Computed values

C2H6Cl5SeTa in Cmc2_1, -2% (001) biaxial strain | HSE06+D3 (remark: doubtful) | electron effective mass 4.78 m₀
Ba3CaHf2Se8 (barium calcium hafnium selenide) in P-3m1 | TPSS | directional harmonic mean hole mass ⟨1/mh*⟩⁻¹ 0.743 m₀
UCuAs2 in P4/nmm | SCAN+rVV10 | mean density of states in a window of roughly ±0.2 eV centred on EF 1.758 states/eV per atom | degree of spin polarisation around EF 91.09 % | highest spin magnetic moment among all atomic sites 2.321 μ_B
intermetallic RhCu7 in Fm-3m, +2% (001) biaxial strain | DFT-LDA | V/N 11 A^3/atom
HgAsSb in P3m1, -1% (0001) biaxial strain | r²SCAN | a-axis lattice constant 4.006 Å | c lattice constant 5.847 Å | mass density 8.118 g/cm^3 | ⟨dNN⟩ 2.865 Å | shortest Hg–neighbor distance in the first coordination shell 3.132 Å | longest Hg bond length in the first coordination shell 3.248 Å
intermetallic WMoIrRh in Pmmm | HSE | calculated bandgap 0.0 eV
BaSb2Nb2O9 in I4/mmm | rev-vdW-DF2 | V/N 13 A^3/atom
intermetallic FeRu7 in Fm-3m | r²SCAN | total magnetic moment per atom 0.3 μ_B/atom
CaCrIrGe2 (calcium chromium iridium germanide) in I-4m2 | DFT-LDA | C13 89.59 GPa | C33 195.4 GPa | C44 52.65 GPa | highest spin magnetic moment among all atomic sites 2.113 μ_B | MAE (positive for easy axis) 0.425 meV per atom | magneto-crystalline anisotropy energy (MAE) per volume (positive values favour an easy axis) 4.010 MJ/m³
LaZrNO2 in Pmma | MACE-MPA-0+D3(BJ) (machine-learned potential) | V/N 14 A^3/atom
GeTeF6 in R-3 | DFT-LDA | V/N 19 A^3/atom
InScN2 (indium scandium nitride) in P-3m1 | HSE (remark: doubtful: it includes the strain energy of another functional's geometry) | formation energy per atom -0.9 eV atom⁻¹
SnGe4Te5 in Cm, +2% uniaxial strain parallel to [100] | mBJ (remark: doubtful) | electron effective mass 0.09 m₀
MoMnCo6 in P-6m2 | HSE | mean density of states in a window of roughly ±0.2 eV centred on EF 0.340 states/eV per atom | degree of spin polarisation around EF -23.99 % | highest spin magnetic moment among all atomic sites 4.125 μ_B
MnGeO4 in C2/m | MS0 (remark: doubtful: it includes the strain energy of another functional's geometry) | formation energy per atom -1.8 eV atom⁻¹
Ti2V2C3 (titanium vanadium carbide) in R3m | LAK (remark: doubtful: the average over energy may be far from the value at the Fermi level itself, and can even change the other way) | mean density of states in a window of roughly ±0.2 eV centred on EF 0.383 states/eV per atom
intermetallic W2MnPtNi2 in P4mm, -1.6% (100) biaxial strain | r²SCAN | total magnetic moment per atom 0.0 μ_B/atom
YScCu2Te4 (yttrium scandium copper telluride) in P2/m | MACE-MPA-0+D3(BJ) (machine-learned potential) | compression modulus 47 GPa
wurtzite-stannite MgCu2SiSe4, -0.5% uniaxial strain parallel to [010] | mBJ | calculated bandgap 1.7 eV
Sr2HfTiO6 (strontium hafnium titanium oxide) in I4/m, under +3% shear between [001] and [110] | r²SCAN | electron effective mass 0.80 m₀
intermetallic AgTiPt6 in P4/mmm | PET-MAD-S 1.6 (machine-learned potential) | formation energy per atom -0.5 eV atom⁻¹
monoclinic AlNbO4 in C2/m, +3% shear strain between [100] and [010] | DD-RSH-CAM | calculated bandgap 6.8 eV
intermetallic Ti4RuRh in P4/mmm | r²SCAN | formation energy per atom -0.6 eV atom⁻¹
orpiment (As2S3) in P21/c, -2% biaxial strain in the (010) plane | HSE06+D3(BJ) | calculated bandgap 2.7 eV [lab value: unstrained As2S3 (monoclinic, P21/c): band gap 2.5 eV]
TaFeCo4 in F-43m, on the lattice of HfFeCo4 | GGA-PBEsol | calculated bandgap 0.0 eV
intermetallic Be8HfSc3 in Fmmm | PBEsol+SOC | formation energy per atom -0.1 eV atom⁻¹
intermetallic Mg3Pd4Al in I4/mmm | GGA-PBEsol | formation energy per atom -0.8 eV atom⁻¹
PtIr3Al4 in Im-3m | r²SCAN | V/N 14 A^3/atom
KBe4As2P in C2/m | GGA-PBEsol (remark: doubtful: it relaxed to a cell whose proportions differ from the given one's by over 8%) | calculated bandgap 0.0 eV
Li2RaGeSe4 in I-42m, -0.8% uniaxial strain parallel to [100] | r²SCAN | directional harmonic mean hole mass ⟨1/mh*⟩⁻¹ 0.863 m₀ | energy relative to the unstrained structure 0.113 meV per atom | stress along the uniaxial loading direction (positive for tension) -0.311 GPa
KrF2 (krypton difluoride) in Fm-3m, 4 GPa | HSE06+D3(BJ) | V/N 16 A^3/atom
BiSeI (bismuth selenoiodide) in P2_1/m, +1% (100) biaxial strain | HSE06+D3(BJ) | calculated smallest direct gap 2.112 eV [lab value: BiSeI (Pnma): smallest direct gap 1.39 eV (film, room-temperature photoluminescence peak)]